Computed values

* sinoite (Si₂N₂O), +2.4% isotropic strain within the (001) plane: DFT (PBEsol) mean in-plane stress, positive in tension 8.495 GPa
* IrRhAl₂ (space group P4/mmm): DFT (PBEsol) density of states within about 0.2 eV of the Fermi level 0.273 states/eV per atom, mean Fermi velocity 4.479 10⁵ m/s, shear modulus (Hill average) 106.0 GPa, Young's modulus (Hill average) 275.7 GPa, elastic constant C11 338.2 GPa, elastic constant C12 173.6 GPa
* CaTiO₃ (space group Pm-3m): DFT (PBE) lowest optical phonon at the zone centre (negative if imaginary) -143.5 cm⁻¹
* In₃PAsSb (space group P3m1): LAK volume 31.2 Å³ per atom
* LiO₄I, 2D form: DFT-LDA calculated band gap 2.03 eV
* wurtzite ZnS (space group P63mc), started as wurtzite: DFT (PBE) energy relative to the P63mc structure 1.36 meV/atom
* ReO3-type AlF₃: HSE06 hybrid DFT calculated band gap 9.94 eV; vs experimental value: AlF3 (R-3c): band gap 11.0 eV (approximate value)
* SrHg (space group Cmcm): MACE-MPA-0 (machine-learned potential) volume 34.6 Å³ per atom; vs experimental value: SrHg (Pm-3m): volume 30.16 Å³/atom (diffraction)
* NaLiTa₂O₆ (space group R3): SevenNet-l3i5 (machine-learned potential) shear modulus (Hill average) 65.16 GPa, Young's modulus (Hill average) 161.7 GPa, elastic constant C11 194.2 GPa, elastic constant C12 45.51 GPa, elastic constant C13 63.43 GPa, elastic constant C33 204.2 GPa
* HfSiO₄ (space group P-6m2), -4.5% isotropic strain within the (0001) plane: r2SCAN+rVV10 electron effective mass 0.71 electron masses
* Pb₂HfTiSe₆ (space group Pmm2): PBEsol+U (remark: doubtful: it relaxed to a cell whose proportions differ from the given one's by over 8%) hole mass (harmonic mean over directions) 0.474 m_e
* HfZr3O8 (space group Immm): TPSS hole mass (harmonic mean over directions) 1.971 m_e
* CoFe (space group P2₁/m): DFT (PBE) (remark: doubtful: it includes the strain energy of another functional's geometry) formation energy 0.01 eV per atom
* BaSnO₂S (space group P4/mmm): DFT (PBEsol) volume 17.7 Å³ per atom
* Ga₄AlP₅ (space group R3m): SevenNet-0+D3(BJ) (machine-learned potential) formation energy -0.44 eV per atom
* Pd2Si (space group P63/mmc), at 16 GPa: DFT (PBE) density of states within about 0.2 eV of the Fermi level 0.419 states/eV per atom